Within r2SCAN, the (001) surface of Sc4IrAl3 (space group Pmmm) is found to have a surface energy per unit area of 1.46 J m-2.
Within r2SCAN+U, CrGeSbO6 (space group P42nm) is found to have a maximum local magnetic moment of 2.42 Bohr magnetons, a saturation magnetic polarisation J_s of 0.00 T and a ferromagnetic stabilization energy relative to the lowest competing magnetic order of -2 meV per magnetic atom.
scheelite-type barium molybdate(VI) was studied in derived from G0W0@HSE06, where its G0W0 correction to the HSE06 band gap equals 1.37 eV.
The (102) surface plane of BaCaTe₄ (barium calcium telluride) (space group P4/nbm) was studied in r2SCAN+rVV10, where its surface energy per unit area equals 0.55 J m-2.
KCrF3 (space group I4/mcm) was studied in r2SCAN+U, where its E_form equals -2.87 eV atom⁻¹.
Measurements on BaSnS2 (P21/c) find a band gap of 2.4 eV (monoclinic). Within HSE06, BaSnS2 (space group P21/c) is found to have a calculated E_g^dir of 2.55 eV.
Within r2SCAN, SrGeTeO₆ (space group P312) is found to have a calculated E_g of 4.00 eV.
Within PBEsol+DMFT at 600 K with a fixed double counting, paramagnetic, MnCo3Ga4 (space group P4/mmm) is found to have a paramagnetic DMFT band gap of 0.0 eV, a maximum instantaneous local moment along a single axis (DMFT) of 3.01 Bohr magnetons and a largest screened local moment along one axis from paramagnetic DMFT of 2.58 Bohr magnetons.
Ti3NbAu2C2 (space group P3m1) was studied in the RPA on formation and cohesion (on r2SCAN's orbitals), where its cohesive energy in the random-phase approximation equals 5.80 eV atom⁻¹.
The (107) surface of V3Cr2 (space group I4/mmm) was studied in r2SCAN, where its vacuum work function equals 4.19 eV.
KTlSe₃ (potassium thallium selenide) (space group Cmc2₁) was studied in HSE06, where its calculated E_g^dir equals 1.12 eV and its calculated E_gap with SO coupling equals 0.90 eV.
The (401̄) surface plane of As₂TeS₂ (space group C2/m) was studied in r2SCAN+rVV10, where its surface energy per unit area equals 0.27 J m-2.
Ga₄GeO₇ (space group Pmn2₁) was studied in r2SCAN, where its shear modulus of elasticity equals 23 GPa and its Young's modulus equals 59 GPa.
The (010) surface plane of Fe₃Al₂Si₃ (iron aluminum silicide) (space group P1̄) (spin-restricted) was studied in r2SCAN, where its vacuum work function equals 4.79 eV.
Ag3Ni4ScO12 (space group Im-3) was studied in r2SCAN, where its total magnetic moment per atom equals 0.20 μB/atom.
Within r2SCAN, elpasolite Rb₂NaYF₆ is found to have an E_form of -3.58 eV atom⁻¹.
Within r2SCAN, the (101̄1) surface plane of YHf₂N₃ (yttrium hafnium nitride) (space group P3̄m1) is found to have a vacuum work function of 2.54 eV.
Within r2SCAN, Ga4SbAs3 (space group P-43m) is found to have a direction-averaged CLTE at room temperature (full QHA with r2SCAN) of 7.1 ppm/°C and a fraction of the positive contribution to thermal expansion canceled by modes with negative Grüneisen parameters at room temperature (r2SCAN) of 7 %.
Within r2SCAN, the (102) surface of FePt2Be (space group P4/mmm) is found to have a vacuum work function of 5.10 eV.
Experimentally, Sr2MgSi2O7 (P-421m) has a formation enthalpy of -921.74 kcal/mol, or -3.3309 eV/atom (298 K). Sr-åkermanite (distrontium magnesium disilicate) was studied in the RPA on formation and cohesion (on r2SCAN's orbitals), where its cohesive energy in the random-phase approximation equals 5.84 eV atom⁻¹ and its energy of formation from the elements within the RPA equals -3.30 eV atom⁻¹.
Within r2SCAN, LiSrCl₃ (lithium strontium chloride) (space group R3c) is found to have a volume per atom of 24.7 Å³ per atom.
Experimentally, GeSe (Pnma) has a volume of 22.57 Å³/atom (diffraction). Within HSE06+D3, orthorhombic germanium(II) selenide is found to have a volume per atom of 23.2 Å³ per atom.
HfV2H4 (space group I41/a) was studied in PBEsol, where its E_form equals -0.39 eV atom⁻¹.
Within r2SCAN, TiPo (space group P6₃/mmc) is found to have a ρ_calc of 8.14 g/cm³, an E_hull (compound itself excluded from the hull) of 141 meV/atom, an energy of cohesion of 3.81 eV atom⁻¹ and an electronic DOS g(E_F) of 0.69 per eV per atom.